{"formula": "bulk Janus 3R-MoSSe", "xc": "PBE+D3(BJ)", "volume [A^3/atom]": 18.3}
{"formula": "fcc La", "sg": "Fm-3m", "xc": "RPBE", "volume [A^3/atom]": 39.0, "lab value": "volume = 37.03 Å³/atom (diffraction)"}
{"formula": "ordered Cd0.5Mg0.25Zn0.25Te", "sg": "I-4", "case": "superlattice, 1/1 stacking", "xc": "PET-OMat-S (machine-learned potential)", "volume [A^3/atom]": 34.1}
{"formula": "GaBPSb", "sg": "P3m1", "xc": "DFT (LDA)", "volume [A^3/atom]": 18.6}
{"formula": "Nb6InPt", "sg": "P-4m2", "case": "2 + 2 superlattice", "xc": "DFT (PBEsol)", "volume [A^3/atom]": 17.5}
{"formula": "ordered In0.75Ga0.25Te0.5Se0.25S0.25", "sg": "P3m1", "case": "superlattice, 2/2 stacking", "xc": "rev-vdW-DF2", "volume [A^3/atom]": 30.9}
{"formula": "FeCoPdNi", "sg": "R3m", "xc": "DFT (PBE)", "volume [A^3/atom]": 12.5}
{"formula": "Al2NiCo", "sg": "P4/mmm", "xc": "PET-OMat-S (machine-learned potential)", "volume [A^3/atom]": 11.8}
{"formula": "AuPt", "sg": "P4/mmm", "case": "superlattice, 1/1 stacking", "xc": "rSCAN", "volume [A^3/atom]": 16.4}
{"formula": "SnTaSrBaO6", "sg": "P4/mmm", "case": "superlattice, 2/2 stacking", "xc": "MACE-MPA-0 (machine-learned potential)", "volume [A^3/atom]": 14.5}
{"formula": "HfZrSO", "sg": "P3m1", "case": "1 + 1 superlattice", "xc": "DFT (r2SCAN)", "volume [A^3/atom]": 14.7}
{"formula": "GaIn2AsPSb", "sg": "Pc", "case": "superlattice, 2/2 stacking", "xc": "PET-OMat-S (machine-learned potential)", "volume [A^3/atom]": 28.7}
{"formula": "VTiMoNbSi4", "sg": "Pmm2", "case": "superlattice, 2/2 stacking", "xc": "MACE-MPA-0 (machine-learned potential)", "volume [A^3/atom]": 14.6}
{"formula": "ZrTiMo2N4", "sg": "Pmm2", "case": "1 + 1 superlattice", "xc": "DFT (LDA)", "volume [A^3/atom]": 10.0}
{"formula": "CsCl-type AgLi", "sg": "Pm-3m", "xc": "DFT (PBEsol)", "volume [A^3/atom]": 15.1, "lab value": "volume = 15.90 Å³/atom (diffraction)"}
{"formula": "Ga2NP", "sg": "Pmn2_1", "xc": "PET-OMAD-S (machine-learned potential)", "volume [A^3/atom]": 15.2}
{"formula": "Nb6InMg", "sg": "Pm-3", "case": "superlattice, 1/1 stacking", "xc": "DFT (PBEsol)", "volume [A^3/atom]": 18.0}
{"formula": "ordered AlAs0.5P0.5", "sg": "P3m1", "case": "superlattice, 3/3 stacking", "xc": "GFN1-xTB (tight binding)", "volume [A^3/atom]": 21.5}
{"formula": "Re6GaIr", "sg": "P4/nmm", "case": "2 + 2 superlattice", "xc": "DFT (PBEsol)", "volume [A^3/atom]": 14.5}
{"formula": "GaInAlP3", "sg": "Pc", "case": "superlattice, 2/2 stacking", "xc": "DFT (PBEsol)", "volume [A^3/atom]": 21.9}
{"formula": "Mo2W", "sg": "Fmmm", "xc": "EAM (force field)", "volume [A^3/atom]": 15.8}
{"formula": "NbW3", "sg": "R-3m", "xc": "DFT (r2SCAN)", "volume [A^3/atom]": 16.4}
{"formula": "GaAlIn4As4Sb2", "sg": "P3m1", "case": "superlattice, 1/1 stacking", "xc": "DFT (PBEsol)", "volume [A^3/atom]": 28.4}
{"formula": "HgGeO3", "sg": "R-3c", "xc": "MACE-MPA-0 (machine-learned potential)", "volume [A^3/atom]": 11.4}
{"formula": "AlGaNAs", "sg": "P3m1", "xc": "SevenNet-l3i5 (machine-learned potential)", "volume [A^3/atom]": 17.1}
{"formula": "InGaAl2AsP2Sb", "sg": "Pm", "case": "3 + 3 superlattice", "xc": "PET-MAD-S 1.6 (machine-learned potential)", "volume [A^3/atom]": 24.4}
{"formula": "SnMoNi6", "sg": "Pmm2", "case": "1 + 1 superlattice", "xc": "DFT (PBEsol)", "volume [A^3/atom]": 11.9}
{"formula": "WNbGe2Si2", "sg": "Cmmm", "xc": "DFT (PBE)", "volume [A^3/atom]": 15.1}
{"formula": "ordered Zn0.5Hg0.5S0.5Te0.5", "sg": "P3m1", "xc": "PET-MAD-S 1.6 (machine-learned potential)", "volume [A^3/atom]": 27.2}
{"formula": "Ni2PtPdCo2", "sg": "P3m1", "case": "superlattice, 2/2 stacking", "xc": "DFT (PBEsol)", "volume [A^3/atom]": 12.2}
{"formula": "Ca2Mg2As2IBr", "sg": "Pmm2", "case": "1 + 1 superlattice", "xc": "PBE+D3", "volume [A^3/atom]": 34.9}
{"formula": "ε-TaN", "sg": "P-62m", "xc": "DFT (PBE)", "volume [A^3/atom]": 11.5, "lab value": "volume = 11.34 Å³/atom (diffraction)"}